{"formula": "Li7CuSi2", "sg": "Pnma", "xc": "r²SCAN", "average volume per atom [A^3/atom]": 15.0}
{"formula": "SrAg7Al5", "sg": "Imm2", "xc": "r²SCAN", "average volume per atom [A^3/atom]": 18.1}
{"formula": "Y5SnSi2", "sg": "I4/mcm", "xc": "r²SCAN", "average volume per atom [A^3/atom]": 25.9}
{"formula": "CrPd6Au2", "sg": "P4_2/mnm", "xc": "r²SCAN", "average volume per atom [A^3/atom]": 15.4}
{"formula": "Ni9Sn2S2", "sg": "I-4m2", "xc": "r²SCAN", "average volume per atom [A^3/atom]": 12.9}
{"formula": "Mg2Zr2Pd3", "sg": "R3m", "xc": "r²SCAN", "average volume per atom [A^3/atom]": 19.0}
{"formula": "monoclinic chromium triiodide", "xc": "r2SCAN+U+rVV10", "average volume per atom [A^3/atom]": 34.5}
{"formula": "Sr4Ga3Si", "sg": "Pmm2", "xc": "r²SCAN", "average volume per atom [A^3/atom]": 30.3}
{"formula": "BaPd2AuP", "sg": "P4/nmm", "xc": "r²SCAN", "average volume per atom [A^3/atom]": 20.7}
{"formula": "Ti2CoNi5", "sg": "Pbam", "xc": "r²SCAN", "average volume per atom [A^3/atom]": 11.4}
{"formula": "Na2Pb3I8", "sg": "C2/m", "xc": "r2SCAN+rVV10", "average volume per atom [A^3/atom]": 40.9}
{"formula": "BaAu11Zn", "sg": "C2/m", "xc": "r²SCAN", "average volume per atom [A^3/atom]": 19.4}
{"formula": "C16H21ClNRu", "sg": "P-1", "xc": "r2SCAN+rVV10", "average volume per atom [A^3/atom]": 9.0}
{"formula": "Sn4Sb3Te", "sg": "Cmmm", "xc": "r2SCAN+rVV10", "average volume per atom [A^3/atom]": 29.0}
{"formula": "NpHfSe4", "sg": "Imma", "xc": "r2SCAN+rVV10", "average volume per atom [A^3/atom]": 28.9}
{"formula": "EuZn2Sn2", "sg": "P4/nmm", "xc": "r²SCAN", "average volume per atom [A^3/atom]": 23.7}
{"formula": "Pb5Te4S", "sg": "R-3m", "xc": "r2SCAN+rVV10", "average volume per atom [A^3/atom]": 32.4}
{"formula": "Rb3LaPm2S6", "sg": "C2/m", "xc": "r2SCAN+rVV10", "average volume per atom [A^3/atom]": 29.2}
{"formula": "YMg5Ni", "sg": "Cmcm", "xc": "r²SCAN", "average volume per atom [A^3/atom]": 21.3}
{"formula": "Tl3Pu2Br8", "sg": "C2/m", "xc": "r2SCAN+rVV10", "average volume per atom [A^3/atom]": 36.1}
{"formula": "Y8As3PS3", "sg": "R-3m", "xc": "r²SCAN", "average volume per atom [A^3/atom]": 24.1}
{"formula": "Sc2AsP", "sg": "P4/mmm", "xc": "r²SCAN", "average volume per atom [A^3/atom]": 19.7}
{"formula": "NaPbIn2Br6", "sg": "R3", "xc": "r2SCAN+rVV10", "average volume per atom [A^3/atom]": 33.9}
{"formula": "IrP3O9", "sg": "Cc", "xc": "r²SCAN", "average volume per atom [A^3/atom]": 12.1}
{"formula": "YNiCuSn2", "sg": "I-4m2", "xc": "r²SCAN", "average volume per atom [A^3/atom]": 20.0}
{"formula": "Na2CeBiSe4", "sg": "P2/m", "xc": "r2SCAN+rVV10", "average volume per atom [A^3/atom]": 26.9}
{"formula": "Zn2CoWO6", "sg": "R3", "xc": "r2SCAN+U", "average volume per atom [A^3/atom]": 10.7}
{"formula": "Sc6AuAl3", "sg": "P21/m", "xc": "r²SCAN", "average volume per atom [A^3/atom]": 20.6}
{"formula": "Bi2PdO4", "sg": "Pbca", "observed": "Bi2PdO4 (I4cm): volume = 15.69 Å³/atom (diffraction)", "xc": "r²SCAN", "average volume per atom [A^3/atom]": 15.1}
{"formula": "La2YRhO6", "sg": "P2_1/c", "xc": "r²SCAN", "average volume per atom [A^3/atom]": 13.8}
{"formula": "CsTl2TiBr6", "sg": "C2/m", "xc": "r2SCAN+U+rVV10", "average volume per atom [A^3/atom]": 36.1}
{"formula": "Fe2AlB2", "sg": "P4/mbm", "observed": "Fe2AlB2 (Cmmm): volume = 9.28 Å³/atom (diffraction)", "xc": "r²SCAN", "average volume per atom [A^3/atom]": 8.8}